Computed values

[HSE06+D3] BiCuSCl2 (Cmcm): calculated bandgap energy = 1.74 eV [measured: band gap = 1.25 eV (orthorhombic Cmcm, powder, UV-vis-NIR diffuse reflectance)]
[r2SCAN+U] MoPO4 (Cmcm): calculated bandgap energy = 3.81 eV
[r2SCAN meta-GGA] MoSc2LiC2 (No. 187): calculated bandgap energy = 0.00 eV
[HSE06 hybrid DFT] PtHgSe3 (No. 12): calculated bandgap energy = 0.85 eV
[GGA-PBE] Be2BaAs2 (No. 139), without spin polarization: calculated bandgap energy = 0.14 eV
[PBE0] IrFeSrNaO6 (No. 146): calculated bandgap energy = 2.35 eV
[r2SCAN meta-GGA] SrLiSF (No. 129): calculated bandgap energy = 4.21 eV
[r2SCAN meta-GGA] Mn2LaB6 (No. 71): calculated bandgap energy = 0.00 eV
[HSE06 hybrid DFT] BaAu2O4 (I41/a): calculated bandgap energy = 3.10 eV
[DD-r2SCANH with spin-orbit coupling] ThCs2O3 (No. 12): calculated bandgap energy = 4.87 eV
[GGA-PBE] NaNb2O4 (Pnnm): calculated bandgap energy = 0.00 eV
[r2SCAN+rVV10] ZnCdSe2 (No. 122): calculated bandgap energy = 1.36 eV [measured: ZnCdSe2 (alloy, F-43m): band gap = 2.1 eV (experimental value quoted from Adachi's 2009 compilation)]
[evGW0] NaH2PO4 (Fdd2): calculated bandgap energy = 9.97 eV
[r2SCAN meta-GGA] Ag2Cs2F13 (No. 2): calculated bandgap energy = 1.87 eV
[HSE06 hybrid DFT] GaLaTeO6 (No. 149): calculated bandgap energy = 5.29 eV
[HSE06 hybrid DFT] HfO2HCl (No. 12): calculated bandgap energy = 6.14 eV
[HSE06 hybrid DFT] AgCO3 (No. 12): calculated bandgap energy = 0.62 eV
[HSE06 hybrid DFT] bixbyite-type Al2O3: calculated bandgap energy = 7.37 eV [measured: Al2O3 (R-3c): band gap = 8.8 eV]
[r2SCAN+rVV10] MgTl2S2 (No. 164): calculated bandgap energy = 0.73 eV
[HSE06 hybrid DFT] TlBa2NbO6 (C2/m): calculated bandgap energy = 3.62 eV
[r2SCAN meta-GGA] VScAs (No. 139): calculated bandgap energy = 0.00 eV
[r2SCAN meta-GGA] SnV5B2 (No. 140): calculated bandgap energy = 0.00 eV
[HSE06 hybrid DFT] V2OSe2 (No. 139): calculated bandgap energy = 0.64 eV
[r2SCAN meta-GGA] PtZrGe (No. 62): calculated bandgap energy = 0.00 eV